Computed values

Calculations on V5Ru3 (P4/mmm, tetragonal) with hybrid DFT (HSE06) yield a mean atomic volume of 13.0 A^3/atom.
Measurements on CaMn2P2 (P-3m1) find an ordered moment of 4.2 μB (for Mn, give or take 0.5, at a low temperature, by neutron diffraction, on a single crystal). With DFT (r2SCAN), we obtain for CaMn2P2 (I4/mmm, tetragonal) (-1% equibiaxial strain in (001)) a D(E) averaged from about 0.2 eV below to about 0.2 eV above EF of 0.451 states/eV per atom, a spin polarisation in the vicinity of the Fermi level of -36.46 % and a max. atomic spin moment ms of 1.598 μ_B.
With rVV10, we obtain for C10H6N2O4 (P-1, triclinic) a min. optical phonon freq. at Γ (imag. as negative) of 42.57 cm^-1.
Calculations on HfZr2Pd4As4 (Pm, monoclinic) (ε_[001] = +0.75%, uniaxial) with hybrid DFT (HSE06) (remark: doubtful: the average over energy may be far from the value at the Fermi level itself, and can even change the other way) yield a D(E) averaged from about 0.4 eV below to about 0.4 eV above EF of 0.117 states/eV per atom.